Ag1 F7 Hg1 (space group No. 74) by DFT-PBE → enthalpy of formation -0.96 eV atom⁻¹
Co3 H1 (space group No. 164) by DFT-r2SCAN → enthalpy of formation 0.06 eV atom⁻¹
CaU2O6 (space group C2/c) by DFT-r2SCAN → enthalpy of formation -3.57 eV atom⁻¹
BeAl2O4 (space group P21/m) by DFT-r2SCAN → enthalpy of formation -3.15 eV atom⁻¹; vs experiment: BeAl2O4 (Pnma): formation enthalpy -2301 kJ/mol (298 K, Kubaschewski's thermochemical tables)
Ba6 Hg1 Ni1 Sn1 (space group No. 71) by DFT-r2SCAN → enthalpy of formation -0.31 eV atom⁻¹
Cr1 K1 Te1 (space group No. 129) by r2SCAN+rVV10 → enthalpy of formation -0.62 eV atom⁻¹
Al1 Ba1 O6 Ru1 Sr1 (space group No. 216) by DFT-r2SCAN → enthalpy of formation -2.56 eV atom⁻¹
Cr3 Li1 Mn2 O8 (space group No. 160) by r2SCAN+U → enthalpy of formation -2.28 eV atom⁻¹
Be1 F5 Sb1 (space group No. 2) by r2SCAN+rVV10 → enthalpy of formation -2.91 eV atom⁻¹
FeAl2O4 (ferrous aluminate) (space group No. 141) by DFT-r2SCAN → enthalpy of formation -2.72 eV atom⁻¹; vs experiment: FeAl2O4 (Fd-3m): formation enthalpy -1995.3 kJ/mol (298 K)
Ni3V2O6 (space group P-1) by r2SCAN+U → enthalpy of formation -1.75 eV atom⁻¹
Co2 Fe6 Ti3 Y1 (space group No. 156) by DFT-r2SCAN → enthalpy of formation -0.15 eV atom⁻¹
Ag1 As1 P2 S6 (space group No. 7) by DFT-r2SCAN → enthalpy of formation -0.19 eV atom⁻¹
Ag1 P2 Se6 V1 (space group No. 5) by r2SCAN+rVV10 → enthalpy of formation -0.38 eV atom⁻¹
rhombohedral lanthanum iron oxide by PBE+U → enthalpy of formation -2.75 eV atom⁻¹; vs experiment: LaFeO3 (Pnma): formation enthalpy -1351 kJ/mol, or -2.801 eV/atom (compiled experimental thermochemistry)
K2MgPdF6 (space group P4/mmm) by DFT-r2SCAN → enthalpy of formation -2.83 eV atom⁻¹
LiNiO2 (lithium nickel dioxide) (space group No. 12) by r2SCANh → enthalpy of formation -1.62 eV atom⁻¹; vs experiment: LiNiO2 (R-3m): formation enthalpy -593.2 kJ/mol, or -1.537 eV/atom (powder, 298 K, high-temperature oxide melt drop solution calorimetry)
Cs2Hg3Sn2 (space group P-43m) by DFT-r2SCAN → enthalpy of formation -0.19 eV atom⁻¹
Br6 Cs2 Rb1 Tl1 (space group No. 225) by r2SCAN+rVV10 → enthalpy of formation -1.45 eV atom⁻¹
ε-iron monosilicide (space group No. 198) by r2SCAN+rVV10 → enthalpy of formation -0.30 eV atom⁻¹; vs experiment: formation enthalpy -80.33 kJ/mol (298 K)
As1 N1 Sr3 (space group No. 62) by DFT-r2SCAN → enthalpy of formation -1.10 eV atom⁻¹
L10 iron palladium (space group No. 123) by DFT-r2SCAN → enthalpy of formation -0.12 eV atom⁻¹
C3 Sn1 V4 (space group No. 194) by DFT-PBE → enthalpy of formation -0.40 eV atom⁻¹
Na1 Sb1 Te4 Tl2 (space group No. 121) by r2SCAN+rVV10 → enthalpy of formation -0.36 eV atom⁻¹
MgPdSi (space group P-62m) by DFT-r2SCAN → enthalpy of formation -0.48 eV atom⁻¹
SrCaCu4S4 (space group P-3m1) by r2SCAN+rVV10 → enthalpy of formation -1.10 eV atom⁻¹
RbKCN2 (space group P-3m1) by DFT-r2SCAN → enthalpy of formation -0.51 eV atom⁻¹
RbLiSi2O5 (space group P21/c) by DFT-r2SCAN → enthalpy of formation -2.79 eV atom⁻¹
NdOs2Si2 (space group I4/mmm) by DFT-PBE → enthalpy of formation -0.68 eV atom⁻¹
As2 K1 Ni1 V1 (space group No. 129) by DFT-r2SCAN → enthalpy of formation -0.51 eV atom⁻¹
C1 Cr3 Ge1 (space group No. 63) by DFT-r2SCAN → enthalpy of formation -0.04 eV atom⁻¹
CsAlTe2 (space group I-4m2) by DFT-PBE → enthalpy of formation -0.76 eV atom⁻¹